{"compound": "TiGeO4", "space_group": "Cmmm, no. 65", "method": "r2SCAN meta-GGA", "remark": "doubtful: two programs disagree under PBEsol", "compression modulus [GPa]": 240}
{"compound": "Cs5KBi2", "space_group": "P-6m2, no. 187", "method": "SevenNet-0 (machine-learned potential)", "compression modulus [GPa]": 11}
{"compound": "Ru3Al5", "space_group": "C2/m", "method": "PET-OMat-S (machine-learned potential)", "compression modulus [GPa]": 167}
{"compound": "B1 HfN", "method": "SOGGA11", "compression modulus [GPa]": 283, "experiment": "bulk modulus 260 GPa"}
{"compound": "ScCr2Ge2", "space_group": "I4/mmm, no. 139", "method": "HSE06 hybrid DFT", "remark": "doubtful: the cell is unstable against strain in DFT", "compression modulus [GPa]": 92}
{"compound": "TaFe3", "space_group": "Pm-3m, no. 221", "method": "DFT-LDA", "compression modulus [GPa]": 282}
{"compound": "Ti2CoPd2Si4", "space_group": "P-3m1", "method": "GGA-PBEsol", "compression modulus [GPa]": 159}
{"compound": "La2Rh4FeAs3", "space_group": "P-4m2, no. 115", "method": "MACE-MPA-0 (machine-learned potential)", "compression modulus [GPa]": 130}
{"compound": "ScIr2Al", "space_group": "Fm-3m, no. 225", "system": "using the ScIr2Cd cell parameters", "method": "GGA-PBEsol", "compression modulus [GPa]": 137}
{"compound": "InAl4PSb4", "space_group": "I-4, no. 82", "system": "at a pressure of 1 GPa", "method": "r2SCAN meta-GGA", "compression modulus [GPa]": 63}
{"compound": "InB6As7", "space_group": "R3, no. 146", "method": "GFN1-xTB (tight binding)", "compression modulus [GPa]": 130}
{"compound": "TiAgGe2", "space_group": "P4/nmm, no. 129", "system": "using the HfAgGe2 cell parameters", "method": "r2SCAN meta-GGA", "compression modulus [GPa]": 82}